At the HISS+SOC level, tetragonal OsV5Si2 (P-4m2) shows a calculated bandgap energy of 0.00 eV.
According to LAK, cubic MnLaO3 (Pm-3m) has a net magnetization of 0.80 Bohr magnetons per atom.
At the DFT-LDA level, orthorhombic AlLaC (Cmcm) shows an electronic density of states near the Fermi level (within about 0.2 eV) of 0.205 states/eV per atom.
According to HSE06 hybrid DFT, rhombohedral HfBaS3 (R-3) has an onset of the high-absorption region (α ≥ 10/μm) of 3.724 eV, a reflectance R at λ = 589 nm of 17.87 %, a n(589 nm) of 2.465, an absorption index k at 589 nm of 0.000, a n(193 nm) of 2.546 and an absorption index k at 193 nm of 1.131.
At the HSE06 hybrid DFT level, tetragonal TaPb2ScO6 (P4/mcc) shows a theoretical density of 9.137 g/cm³, an average nearest-neighbour interatomic distance of 2.124 Å, a lattice constant a of 5.724 Å and a unit-cell edge length c of 8.168 Å.
According to r2SCAN+rVV10, ScPd6Ge2 (P-62m) (on the lattice of ScPd6Sn2) has a calculated bandgap energy of 0.00 eV.
At the rev-vdW-DF2 level, tetragonal GeSn2Zn3O6 (P4mm) (at 3 GPa) shows a V/N of 14.0 Å3/atom.
According to DFT (PBEsol), Hf4ZnGaN2 (P-6m2) has a ΔEf of -1.18 eV atom⁻¹.
As measured, PuPt2 (Fd-3m) has a volume of 18.53 Å³/atom (diffraction). According to r2SCAN meta-GGA, PuPt2 (Fd-3m) has a V/N of 19.0 Å3/atom.
According to DFT (PBEsol), monoclinic In2Se (C2/m) (-2.4% biaxial strain in the (100) plane) has a distance from Se to its farthest first-shell neighbor of 2.888 Å and a lattice strain Δd/d0 of the (100) planes of 4.485 %.
According to DFT-LDA, K2TaI6 (Fm-3m) has an electronic density of states near the Fermi level (within about 0.2 eV) of 0.720 states/eV per atom.
At the HSE06 hybrid DFT level, orthorhombic PdCs2F3Br (Amm2) (-2.25% biaxial strain in the (001) plane) shows a distance from Pd to its farthest first-shell neighbor of 2.016 Å and a lattice strain Δd/d0 of the (001) planes of 2.656 %.
According to DFT (PBEsol), tetragonal Ni12Fe3Mn (P4/mmm) has a ΔEf of -0.09 eV atom⁻¹.
According to LDA (VWN), NaCl-type NpP (remark: doubtful: the average over energy may be far from the value at the Fermi level itself, and can even change the other way) has an electronic density of states near the Fermi level (within about 0.2 eV) of 3.506 states/eV per atom.
According to DFT-LDA, rhombohedral MoTiS3Se (R3m) has a ΔEf of -1.19 eV atom⁻¹.
According to DFT (PBEsol), Mg5Co6Al (Immm) has an aggregate compressional wave velocity VP of 5.640 km s⁻¹, a transverse wave speed cT in a polycrystalline solid of 3.144 km s⁻¹ and a Debye temperature from elastic constants of 441.3 K.
According to PET-OMat-S (machine-learned potential), Ti8NiZn3 (P4/mmm) has a minimum optical phonon frequency ω_min at the Γ point (imaginary modes negative) of 61.16 cm⁻¹.
At the MACE-MPA-0 (machine-learned potential) level, tetragonal In3Rh2Ru (P4/mmm) shows a bulk modulus B0 of 145 GPa.
At the rev-vdW-DF2 level, Y2Pd5Si2 (P4/mmm) shows a ΔEf of -0.95 eV atom⁻¹.
At the PBE0@PBE level, hexagonal Ge2Bi2Te5 (P-3m1) shows a calculated bandgap energy of 1.56 eV.
According to r2SCAN meta-GGA, CaCu3PdZn2 (Fmm2) (-1.6% biaxial strain in the (001) plane) has a lattice constant a of 4.923 Å, a cell parameter along the b axis of 9.130 Å, a unit-cell edge length c of 9.266 Å, a theoretical density of 7.463 g/cm³, an average nearest-neighbour interatomic distance of 2.521 Å and a shortest center-to-vertex distance in the Pd coordination polyhedron of 2.548 Å.
At the PET-OMat-S+D3(BJ) (machine-learned potential) level, alpha-N (Pa-3) (-3.6% uniaxial strain along [110]) shows a V/N of 20.4 Å3/atom.
According to HSE06 hybrid DFT, orthorhombic K4Cs2I5Br (Amm2) (+3.6% shear strain between [001] and [010]) has an average nearest-neighbour interatomic distance of 3.510 Å, a shortest center-to-vertex distance in the K coordination polyhedron of 3.300 Å and a distance from K to its farthest first-shell neighbor of 3.964 Å.
According to DFT (PBEsol), CdMg2Zn2SeTe4 (Cm) has a V/N of 30.0 Å3/atom.
At the r2SCAN meta-GGA level, tetragonal TiK2FCl4 (P4/mmm) shows a ΔEf of -2.41 eV atom⁻¹.
According to HSE06 hybrid DFT, tetragonal K2TeO4 (I4/mmm) has an effective mass of electrons of 0.65 m₀.
At the DFT (PBEsol) level, monoclinic AgAuK2Te2 (C2/m) shows a calculated bandgap energy of 1.07 eV.
At the DFT (PBEsol) level, trigonal MnNi2 (P-3m1) (remark: not the ground state) shows a theoretical density of 8.766 g/cm³, an average nearest-neighbour interatomic distance of 2.392 Å, a lattice constant a of 3.932 Å, a unit-cell edge length c of 2.438 Å and an average of the 8 shortest interatomic distances from the Ni site of 2.427 Å.
According to AM05, MnFe3Ga4 (P4/mmm) has an electronic density of states near the Fermi level (within about 0.2 eV) of 0.978 states/eV per atom, an electron spin polarization in an energy window around EF of -64.87 % and a highest spin magnetic moment among all atomic sites of 2.214 μB.
According to r2SCAN meta-GGA, TiVCr2N4 (Pmmm) (at 2 GPa) has a distance from N to its farthest first-shell neighbor of 2.103 Å and a volumetric change of -0.740 %.
At the BEEF-vdW level, trigonal CuSc2GeO5 (P3m1) shows a calculated bandgap energy of 0.00 eV.
At the r2SCAN meta-GGA level, B19 RhMo (+2.4% uniaxial strain along [100]) shows a lattice constant a of 4.514 Å, a cell parameter along the b axis of 2.726 Å, a unit-cell edge length c of 4.779 Å, a theoretical density of 11.23 g/cm³, an average nearest-neighbour interatomic distance of 2.726 Å and a shortest center-to-vertex distance in the Mo coordination polyhedron of 2.726 Å.